Simulation summary

Within HSE06, monoclinic Ba3Si4P6 (P2_1/m, monoclinic) is found to have a theoretical E_gap of 1.07 eV.
Within r2SCAN, orthorhombic Sc3CuO (Cmcm, orthorhombic) is found to have a magnetic moment of 0.00 μB per atom.
monoclinic Co15AgB16 (Cm, monoclinic) was studied in r2SCAN, where its bulk elastic modulus equals 308 GPa.
monoclinic Tb2Pt6Al (C2/m, monoclinic) was studied in r²SCAN+rVV10, for its lowest face, where its specific surface energy equals 1.23 J m-2 and its workfunction ϕ equals 4.68 eV.
monoclinic AuIn15Se16S8 (Cm, monoclinic) was studied in r²SCAN+rVV10, where its magnetic moment equals 0.00 μB per atom.
Within PBEsol, a hexagonal Ta5Si3N(10-12) slab (P6_3/mcm, hexagonal) is found to have a vacuum work function of 4.12 eV.
triclinic LiVO3 (P-1, triclinic) was studied in r2SCAN, where its bulk elastic modulus equals 46 GPa.
a trigonal Pt2Au(01-11) slab (P-3m1, trigonal) was studied in RPBE, where its surface energy σ equals 0.97 J m-2.
a triclinic La27Pt17Cu(11-1) slab (P1, triclinic) was studied in r2SCAN, where its surface energy σ equals 0.82 J m-2.
Within r²SCANh, tetragonal BaCaLaBiO6 (P4_2/nnm, tetragonal) is found to have a formation energy from the elements of -2.60 eV atom⁻¹.
tetragonal AgCuZnGeTe4 (I-4, tetragonal) was studied in r2SCAN, where its mean atomic volume equals 28.9 A^3/atom.
3R-CuScO2 was studied in NEVPT2, where its energy of the ⁴T2 crystal-field band of trivalent chromium equals 2.07 eV and its Cr(III) ⁴T1(F) vertical excitation energy equals 3.08 eV.
tetragonal BaMnCuAs2 (I-4m2, tetragonal) was studied in r2SCAN, where its mass density equals 6.09 g/cm3, its formation energy with respect to competing phases equals 4 meV atom⁻¹, its energy of cohesion equals 3.78 eV atom⁻¹ and its Fermi-level density of states equals 0.25 per eV per atom.
tetragonal ZrV2Al4 (I4/mmm, tetragonal) was studied in r2SCAN, where its formation energy from the elements equals -0.47 eV atom⁻¹.
Within HSE06, rhombohedral TbH2Br (R-3m, rhombohedral) (remark: 4f levels left out) is found to have a theoretical minimum vertical gap between the valence and conduction bands of 2.69 eV and a theoretical band gap including spin-orbit coupling of 2.38 eV.
Zr2TaSi2 (P4/mbm) was studied in r2SCAN, where its magnetic moment equals 0.00 μB per atom.
Within r2SCAN, cubic BaSrInSbO6 (F-43m, cubic) is found to have a mass density of 6.67 g/cm3, a formation energy with respect to competing phases of 24 meV atom⁻¹ and an energy of cohesion of 4.97 eV atom⁻¹.
Within an optimally tuned hybrid with spin-orbit coupling, tetragonal Ag2CuAsS4 (I-4, tetragonal) is found to have a theoretical E_gap of 1.36 eV.
Within r2SCAN, tetragonal MgPd5Bi (P4/mmm, tetragonal) is found to have a mass density of 10.41 g/cm3, a formation energy with respect to competing phases of 10 meV atom⁻¹, an energy of cohesion of 3.88 eV atom⁻¹ and a Fermi-level density of states of 0.36 per eV per atom.
Within HSE06, glaucochroite (CaMnSiO4) is found to have a max. atomic moment of 4.26 μB, a saturation magnetisation μ_0M_s of 0.00 T and a lowest energy among non-FM spin configurations, referenced to FM of -8 meV per magnetic atom.
a rhombohedral PrMg2Ni9(01-12) slab (R-3m, rhombohedral) was studied in r2SCAN, where its vacuum work function equals 4.34 eV.
monoclinic LaLu3S6 (P2_1/m, monoclinic) was studied in HSE06, where its theoretical minimum vertical gap between the valence and conduction bands equals 1.81 eV, its theoretical band gap including spin-orbit coupling equals 1.80 eV, its mass density equals 6.17 g/cm3 and its formation energy with respect to competing phases equals -5 meV atom⁻¹.
The (11-20) surface of LaPd2Ga3 (P6/mmm) was studied in PBEsol, where its surface energy σ equals 1.25 J m-2.
Within r2SCAN, cubic Lu2Sn2O7 (Fd-3m, cubic) is found to have an orientationally averaged coefficient of linear thermal expansion αL at 300 K from fully quasiharmonic r²SCAN calculations of 9.8 ×10⁻⁶ K⁻¹ and a percentage of the positive CTE contribution offset by negative-Grüneisen modes at 300 K (r2SCAN) of 0.00 %. Experiment gives it a linear thermal expansion coefficient of 8.97 10⁻⁶/K (powder, 298 to 1273 K, high-temperature X-ray diffraction).